First-principles data

GePdNi2Si2 [P4mm] was studied in rMS-RPBEl, where its formation enthalpy equals -0.30 eV atom⁻¹.
Within SOGGA, B1 indium nitride ((110)-plane biaxial strain: -0.8%) is found to have a frequency of the lowest Γ-point optical mode (negative values denote imaginary frequencies) of 287.2 cm^-1.
Within r²SCAN+SOC, AuZnIn2 [P63/mmc] is found to have a D(E) averaged from about 0.2 eV below to about 0.2 eV above E$_F$ of 0.330 states/eV per atom.
α-zinc diphosphide ((001)-plane biaxial strain: +1%) was studied in TASK, where its calculated smallest valence-to-conduction band gap at the same k-point equals 2.022 eV. As measured, unstrained ZnP2 (P43212) has a smallest direct gap of 2.46 eV (at an unstated temperature).